{"compound": "SnGeSi4O12", "space_group": "C2", "method": "HSE06@PBE", "computed Eg [eV]": 5.59}
{"compound": "K2LiCoP2", "space_group": "Ibam", "method": "DFT (PBE)", "lattice constant a [angstrom]": 5.972, "b [angstrom]": 14.87, "unit-cell parameter c [angstrom]": 5.898}
{"compound": "In7AlP3Sb5", "space_group": "P3m1", "system": "+1.6% biaxial strain parallel to (0001)", "method": "HSEsol", "computed Eg [eV]": 0.00}
{"compound": "CdSnPAs", "space_group": "R3m", "system": "-2.4% strain along the [0001] axis, no transverse cell relaxation", "method": "PET-OMat-S (machine-learned potential)", "strain energy Es [meV per atom]": 3.808, "applied uniaxial stress (σ > 0 for tension) [GPa]": -1.833}
{"compound": "InBP2", "space_group": "R3m", "system": "-2% biaxial strain parallel to (0001)", "method": "DFT-LDA", "cell volume per atom [Å^3/atom]": 17.1}
{"compound": "rock-salt GeSe", "space_group": "Fm-3m", "method": "MACE-MPA-0 (machine-learned potential)", "remark": "doubtful: it includes the strain energy of another functional's geometry", "formation enthalpy [eV/atom]": -0.22, "experimental value": "GeSe (Pnma): formation enthalpy -50.3 kJ/mol, or -0.261 eV/atom (298.15 K, fluorine combustion calorimetry)"}
{"compound": "W2SSe3", "space_group": "P3m1", "system": "uniaxial [1-100] strain of -1.5%", "method": "GFN1-xTB (tight binding)", "cell volume per atom [Å^3/atom]": 18.1}
{"compound": "CsRb3H2Br2", "space_group": "I4/mmm", "method": "HSE06@PBE", "computed Eg [eV]": 3.68}
{"compound": "ScInN2", "space_group": "P3m1", "method": "SevenNet-0 (machine-learned potential)", "GH [GPa]": 43.26, "Young's modulus (Voigt–Reuss–Hill average) [GPa]": 117.3, "elastic stiffness constant C11 [GPa]": 210.5, "elastic stiffness constant C12 [GPa]": 117.6, "elastic stiffness constant C13 [GPa]": 103.4, "elastic stiffness constant C33 [GPa]": 163.0}
{"compound": "Ta2CuAl5", "space_group": "P4/mmm", "method": "DFT (PBE)", "formation enthalpy [eV/atom]": -0.20}
{"compound": "Mo4STe7", "system": "2D sheet", "method": "DFT (PBE)", "lattice constant a [angstrom]": 3.422, "b [angstrom]": 6.260, "average distance from each atom to its closest neighbor [angstrom]": 2.682, "thickness between the outermost atoms [angstrom]": 11.59}
{"compound": "hcp Ru", "space_group": "P63/mmc", "system": "+0.75% biaxial strain in the (0001) plane", "method": "WC", "computed Eg [eV]": 0.00, "experimental value": "unstrained Ru (hexagonal, P63/mmc): band gap 0 eV (a metal, no gap)"}
{"compound": "LiAg2Al", "space_group": "Fm-3m", "system": "at the lattice parameters of LiAg2In", "method": "DFT (PBEsol)", "bulk modulus [GPa]": 43}
{"compound": "CuGeAl2S5", "space_group": "P3m1", "method": "rev-vdW-DF2", "formation enthalpy [eV/atom]": -0.76}
{"compound": "SnSiMoO6", "space_group": "R3", "method": "MS2", "maximum atom-resolved spin moment [μB]": 1.691}
{"compound": "Tl2Al2SSe3", "space_group": "P3m1", "system": "uniaxial [1-100] strain of -2.4%", "method": "PBE+D3(BJ)", "lattice constant a [angstrom]": 3.805, "unit-cell parameter c [angstrom]": 16.24, "D_calc [g/cm^3]": 5.875, "average distance from each atom to its closest neighbor [angstrom]": 2.540, "minimum first-shell distance around Al [angstrom]": 2.455, "distance from aluminum to the furthest atom in its first coordination sphere [angstrom]": 2.640}
{"compound": "MgHgZnS3", "space_group": "P3m1", "method": "DFT (PBEsol)", "remark": "doubtful", "static εr": 11.6}
{"compound": "B1 InN", "system": "P = 3 GPa", "method": "DFT (PBEsol)", "enthalpy relative to the wurtzite phase [meV per atom]": 110.0, "GH [GPa]": 111.3, "Young's modulus (Voigt–Reuss–Hill average) [GPa]": 278.2}
{"compound": "HfSnS4", "space_group": "Cmmm", "system": "+1.5% biaxial strain parallel to (001)", "method": "DFT (PBEsol)", "lattice constant a [angstrom]": 8.578, "b [angstrom]": 8.718, "unit-cell parameter c [angstrom]": 3.676, "D_calc [g/cm^3]": 5.139, "average distance from each atom to its closest neighbor [angstrom]": 2.497, "minimum first-shell distance around S [angstrom]": 2.489}
{"compound": "Hf2ZrSi3N8", "space_group": "P1", "method": "DFT (PBE)", "remark": "doubtful: it includes the strain energy of another functional's geometry", "formation enthalpy [eV/atom]": -1.27}
{"compound": "La2TeO6", "space_group": "R-3", "method": "DFT (PBE)", "remark": "without LO-TO splitting", "ω_max(Γ) [cm-1]": 662}
{"compound": "TiCo", "space_group": "P4/nmm", "method": "DFT-LDA", "computed Eg [eV]": 0.00, "experimental value": "TiCo (Pm-3m): band gap 0 eV (a metal, no gap)"}
{"compound": "delta-GaSe", "space_group": "P63mc", "system": "-2.4% biaxial strain in the (0001) plane", "method": "PBE+D3(BJ)", "computed lowest direct bandgap [eV]": 1.413, "experimental value": "GaSe (P63mc): band gap 3.5 eV (film, 1 layer, 77 K, scanning tunnelling spectroscopy)"}
{"compound": "CaMgPt6O8", "space_group": "Pm-3", "method": "DFT-LDA", "cell volume per atom [Å^3/atom]": 11.5}